compound  space group  system  theory  remark  result  experiment
Gd₆Os₇Al₁₆  No. 225  -  PBE+U  -  unit cell dimension a 12.71 Å  -
In3AlO6  R3  R3 order with 50% unlike pairs  DFT (PBE)  -  unit cell dimension a 5.392 Å; length of lattice vector c 14.26 Å; ρ 6.485 g/cm3; avg. NN distance rNN 2.017 Å  -
Pb2STe  Pmm2  +1.5% biaxial strain in the (100) plane  r2SCAN meta-GGA  -  unit cell dimension a 4.367 Å; b-axis length 6.376 Å; length of lattice vector c 4.677 Å; ρ 7.319 g/cm3; avg. NN distance rNN 2.978 Å; shortest S–neighbor distance in the first coordination shell 2.823 Å  -
cubic BaSnO₃  -  -  DFT (PBEsol)  -  unit cell dimension a 4.135 Å; ρ 7.140 g/cm3; avg. NN distance rNN 2.239 Å  a = 4.116 Å (cubic perovskite), density 7.24 g/cm³ (cubic, 298 K)
CrB-type ZrNi  -  -  r2SCAN meta-GGA  -  unit cell dimension a 3.266 Å; b-axis length 10.01 Å; length of lattice vector c 4.045 Å; ρ 7.528 g/cm3; avg. NN distance rNN 2.638 Å  a = 3.268, c = 4.101 Å (on the paper's own axes)
Sc3Co9Sn3Si2  P-62m  -  DFT (PBE)  -  unit cell dimension a 9.090 Å; length of lattice vector c 3.379 Å  -
Zn₂ScAl₃O₈  No. 166  -  DFT (PBEsol)  -  unit cell dimension a 5.782 Å; length of lattice vector c 14.61 Å; ρ 4.529 g/cm3; avg. NN distance rNN 1.943 Å; shortest Sc–neighbor distance in the first coordination shell 2.065 Å; maximum distance from Sc to its first-shell neighbors 2.065 Å  -
MoSeS  No. 12  (100) in-plane biaxial strain of -1%  r2SCAN+D3(BJ)  -  unit cell dimension a 26.13 Å; b-axis length 3.202 Å; length of lattice vector c 5.535 Å; ρ 6.050 g/cm3; avg. NN distance rNN 2.433 Å; shortest Mo–neighbor distance in the first coordination shell 2.388 Å  -
In₂Bi  No. 191  -  DFT (PBE)  -  unit cell dimension a 5.614 Å; length of lattice vector c 3.282 Å; ρ 8.130 g/cm3; avg. NN distance rNN 3.255 Å  a = 5.5 Å (β)
InAlO₃  No. 9  -  DFT (PBE)  -  unit cell dimension a 9.874 Å; b-axis length 6.128 Å; length of lattice vector c 5.445 Å; ρ 4.091 g/cm3; avg. NN distance rNN 1.839 Å; conventional-cell β 110.7 degrees  -
Ba2TiVO6  C2/c  -  PBE+U  -  unit cell dimension a 9.877 Å; b-axis length 5.711 Å; length of lattice vector c 9.879 Å; conventional-cell β 109.6 degrees  -
Fe₂CoPd  No. 123  -  DFT (PBE)  -  unit cell dimension a 2.749 Å; length of lattice vector c 6.762 Å; ρ 9.003 g/cm3; avg. NN distance rNN 2.522 Å  -
Ta₆Co₁₆Ge₇  No. 225  -  DFT (PBE)  -  unit cell dimension a 11.36 Å  a = 11.42 Å (Mg6Cu16Si7 type)
Ti₃NbN₄  No. 123  ε_[110] = +2.4%, uniaxial  DFT (PBE)  -  unit cell dimension a 3.072 Å; length of lattice vector c 8.556 Å; ρ 6.018 g/cm3; avg. NN distance rNN 2.108 Å; shortest N–neighbor distance in the first coordination shell 2.095 Å; maximum distance from N to its first-shell neighbors 2.202 Å  -
NaNb₄O₅F  No. 123  (001) in-plane biaxial strain of +2%  r2SCAN meta-GGA  -  unit cell dimension a 4.237 Å; length of lattice vector c 8.151 Å; ρ 5.602 g/cm3; avg. NN distance rNN 2.178 Å; shortest F–neighbor distance in the first coordination shell 2.122 Å; maximum distance from F to its first-shell neighbors 2.122 Å  -
GeSi₂O₆  No. 21  (001) in-plane biaxial strain of -1.5%  DFT (PBE)  -  unit cell dimension a 5.090 Å; b-axis length 8.968 Å; length of lattice vector c 5.803 Å; ρ 2.819 g/cm3; avg. NN distance rNN 1.634 Å; shortest O–neighbor distance in the first coordination shell 1.617 Å  -
cubic perovskite CsHgCl₃  -  -  DFT (PBE)  -  unit cell dimension a 5.401 Å; ρ 4.636 g/cm3; avg. NN distance rNN 2.924 Å  a = 5.45 Å (E2_1 (perovskite type), listed as cubic, diffraction)
ordered MgSe₀.₂₅Te₀.₇₅  No. 156  (0001) in-plane biaxial strain of +0.75%  DFT (PBE)  -  unit cell dimension a 4.555 Å; length of lattice vector c 14.58 Å; ρ 3.542 g/cm3; avg. NN distance rNN 2.735 Å; shortest Se–neighbor distance in the first coordination shell 2.590 Å; maximum distance from Se to its first-shell neighbors 2.706 Å  -
Nb₂WMo₂  No. 12  ε_[010] = -1.2%, uniaxial  DFT (PBEsol)  -  unit cell dimension a 13.19 Å; b-axis length 4.435 Å; length of lattice vector c 2.782 Å; ρ 11.58 g/cm3; avg. NN distance rNN 2.716 Å; shortest Mo–neighbor distance in the first coordination shell 2.700 Å  -
CdSnSbBi  No. 160  (0001) in-plane biaxial strain of -0.75%  DFT (PBEsol)  -  unit cell dimension a 4.657 Å; length of lattice vector c 22.58 Å; ρ 6.600 g/cm3; avg. NN distance rNN 2.806 Å; shortest Cd–neighbor distance in the first coordination shell 2.727 Å; maximum distance from Cd to its first-shell neighbors 3.007 Å  -
NaTlSb2Se4  C2/m  +2% uniaxial strain along [001]  DFT (PBEsol)  -  unit cell dimension a 14.39 Å; b-axis length 4.111 Å; length of lattice vector c 7.353 Å; ρ 6.116 g/cm3; avg. NN distance rNN 2.857 Å; shortest Na–neighbor distance in the first coordination shell 3.013 Å  -
CoCuGe₂  No. 31  -  DFT (PBEsol)  -  unit cell dimension a 3.476 Å; b-axis length 5.337 Å; length of lattice vector c 5.808 Å; ρ 8.252 g/cm3; avg. NN distance rNN 2.344 Å; shortest Ge–neighbor distance in the first coordination shell 2.325 Å  -
Li2Ba2Cd3Sn3  Cm  -  DFT (PBEsol)  doubtful: the k-mesh, or the interpolation on it, may be too coarse  unit cell dimension a 12.83 Å; b-axis length 4.762 Å; length of lattice vector c 9.468 Å; ρ 6.076 g/cm3; avg. NN distance rNN 2.906 Å; conventional-cell β 112.0 degrees  -
NbSiC₂  No. 156  -  DFT (PBE)  -  unit cell dimension a 3.218 Å; length of lattice vector c 11.01 Å; ρ 4.875 g/cm3; avg. NN distance rNN 1.974 Å; shortest C–neighbor distance in the first coordination shell 1.918 Å; maximum distance from C to its first-shell neighbors 2.090 Å  -
ordered Cd₀.₅Zn₀.₅F₂  No. 65  -  DFT (PBEsol)  -  unit cell dimension a 6.966 Å; b-axis length 7.012 Å; length of lattice vector c 3.304 Å; ρ 5.223 g/cm3; avg. NN distance rNN 2.064 Å; shortest F–neighbor distance in the first coordination shell 1.996 Å  -
Ag₂Cu₂Al  No. 160  (0001) in-plane biaxial strain of +1.6%  DFT (PBEsol)  -  unit cell dimension a 2.824 Å; length of lattice vector c 31.85 Å; ρ 8.374 g/cm3; avg. NN distance rNN 2.601 Å; shortest Cu–neighbor distance in the first coordination shell 2.504 Å; maximum distance from Cu to its first-shell neighbors 2.824 Å  -
PtCu₆  No. 166  at 5 GPa  r2SCAN meta-GGA  -  unit cell dimension a 2.595 Å; length of lattice vector c 43.04 Å; ρ 11.44 g/cm3; avg. NN distance rNN 2.503 Å; shortest Cu–neighbor distance in the first coordination shell 2.486 Å; maximum distance from Cu to its first-shell neighbors 2.661 Å  -
Zn2SeTe  P3m1  -  DFT (PBEsol)  -  unit cell dimension a 4.126 Å; length of lattice vector c 6.784 Å; ρ 5.599 g/cm3; avg. NN distance rNN 2.487 Å; shortest Te–neighbor distance in the first coordination shell 2.576 Å; maximum distance from Te to its first-shell neighbors 2.624 Å  -
δ-AuSn  No. 194  -  DFT (PBEsol)  -  unit cell dimension a 4.336 Å; length of lattice vector c 5.534 Å; ρ 11.63 g/cm3; avg. NN distance rNN 2.814 Å; shortest Sn–neighbor distance in the first coordination shell 2.860 Å; maximum distance from Sn to its first-shell neighbors 2.860 Å  a = 4.328 Å (NiAs type), density 11700 kg/m³ (δ)
ZnTe  -  -  DFT (PBEsol)  -  unit cell dimension a 6.064 Å; ρ 5.747 g/cm3; avg. NN distance rNN 2.626 Å  a = 6.101 Å (powder, X-ray diffraction), density 5.636 g/cm³ (300 K)
SrY₂CoO₅  No. 71  (001) in-plane biaxial strain of +1.2%  DFT (PBEsol)  -  unit cell dimension a 3.667 Å; b-axis length 5.695 Å; length of lattice vector c 11.21 Å; ρ 5.736 g/cm3; avg. NN distance rNN 2.176 Å; shortest O–neighbor distance in the first coordination shell 1.834 Å  -
6H-ZnS  -  (0001) in-plane biaxial strain of +0.8%  DFT (PBEsol)  -  unit cell dimension a 3.818 Å; length of lattice vector c 18.49 Å; ρ 4.160 g/cm3; avg. NN distance rNN 2.325 Å; shortest Zn–neighbor distance in the first coordination shell 2.323 Å; maximum distance from Zn to its first-shell neighbors 2.332 Å  unstrained ZnS (6H, P63mc): a = 3.82, c = 18.71 Å, density 4.099 g/cm³